Computed values

## SnHfSi2O8 (P2/m)
N12 results
energy of formation: -2.52 eV/atom

## EuMn2P2 (P-3m1)
hybrid DFT (HSE06) results
remark: doubtful
energy of formation: -0.90 eV/atom

## NaMgBN2 (I-4m2)
DFT-PBEsol results
energy of formation: -0.68 eV/atom

## HfCo2In (Fm-3m)
SevenNet-l3i5 (machine-learned potential) results
energy of formation: -0.32 eV/atom

## RuPdNi2Ge2 (P4mm)
DFT (r2SCAN) results
energy of formation: -0.28 eV/atom

## InGaAs2 (Pmm2)
hybrid DFT (HSE06) results
remark: doubtful: it includes the strain energy of another functional's geometry
energy of formation: 0.07 eV/atom

## AgAuGa2Se4 (P2/m)
WC results
energy of formation: -0.30 eV/atom

## CaSiAs2 (I-42d)
TPSS results
energy of formation: -0.62 eV/atom

## HfAuAl (F-43m)
rSCAN results
energy of formation: -0.60 eV/atom

## NbWV2Si4 (Pmm2)
DFT (r2SCAN) results
energy of formation: -0.21 eV/atom

## SrLa2AlO (P4/mmm)
r2SCAN+D4 results
energy of formation: -1.39 eV/atom

## BiSbTe2S (P2/m)
MS1 results
remark: doubtful: it includes the strain energy of another functional's geometry
energy of formation: -0.18 eV/atom

## Ta2VRh (P4/mmm)
DFT (r2SCAN) results
energy of formation: -0.33 eV/atom

## Ir2PdPtO8 (Immm)
MACE-MPA-0 (machine-learned potential) results
energy of formation: -0.76 eV/atom

## InGaN2 (R3m)
rev-vdW-DF2 results
remark: doubtful: it includes the strain energy of another functional's geometry
energy of formation: -0.22 eV/atom

## Ti2PtNiCu2Al2 (P-4m2)
DFT (r2SCAN) results
energy of formation: -0.64 eV/atom

## La2PtCu (Amm2)
MACE-MPA-0 (machine-learned potential) results
energy of formation: -0.70 eV/atom

## Ti4C3 (I4/mmm)
hybrid DFT (HSE06) results
remark: doubtful: it includes the strain energy of another functional's geometry
energy of formation: -0.91 eV/atom

## MgCd2Zn2Te5 (I-4m2)
PET-MAD-S 1.6 (machine-learned potential) results
energy of formation: -0.68 eV/atom

## BaNb2O6 (C2/m)
mBEEF results
energy of formation: -3.16 eV/atom

## Ba2Cd3Ag (R-3m)
rev-vdW-DF2 results
energy of formation: -0.28 eV/atom

## Cs2TeICl5 (I4mm)
DFT-PBEsol results
energy of formation: -1.31 eV/atom

## TiMoS2Te2 (P-6m2)
vdW-DF-C09 results
remark: doubtful: it includes the strain energy of another functional's geometry
energy of formation: -0.82 eV/atom

## YTaO4 (Cmc21)
hybrid DFT (HSE06) results
energy of formation: -3.33 eV/atom
experimental value: YTaO4 (M' monoclinic, P2/c): formation enthalpy = -2067 kJ/mol, or -3.571 eV/atom (powder, 298 K, oxide melt solution calorimetry with literature oxide enthalpies)

## HfTa3C2N2 (P3m1)
SCAN results
remark: doubtful: it includes the strain energy of another functional's geometry
energy of formation: -0.73 eV/atom

## CaAu2GaGe (I4mm)
DFT (r2SCAN) results
energy of formation: -0.52 eV/atom

## MoRu2 (P-6m2)
PET-OMAD-S (machine-learned potential) results
energy of formation: 0.05 eV/atom

## Mg2Cd2ZnTe5 (R3m)
PET-OMAD-S (machine-learned potential) results
energy of formation: -0.55 eV/atom

## TaVMo2 (Cmmm)
hybrid DFT (HSE06) results
energy of formation: -0.10 eV/atom

## Sr4SnTe5 (I4/mmm)
DFT-PBEsol results
energy of formation: -1.44 eV/atom

## BaLaCu4 (P6/mmm)
r2SCAN+D4 results
remark: doubtful: it includes the strain energy of another functional's geometry
energy of formation: -0.07 eV/atom

## beta-CuCNS (P63mc)
DFT (r2SCAN) results
energy of formation: 0.08 eV/atom